Experiment gives LiB3O5 (Pna21) a band gap of 7.75 eV (298 K, direct). LBO (lithium triborate) in #33 (structure relaxed at the r²SCAN level) was studied in evGW0, where its calculated band gap equals 10.4 eV.
Measurements on SrBi2Nb2O9 (Cmc21) find a = 25, b = 5.506, c = 5.506 Å (diffraction, on the paper's own axes). Aurivillius-phase strontium bismuth niobate in #36 was studied in HSE06, where its lattice constant a equals 25.106 Å, its lattice constant b equals 5.568 Å and its lattice constant c equals 5.621 Å.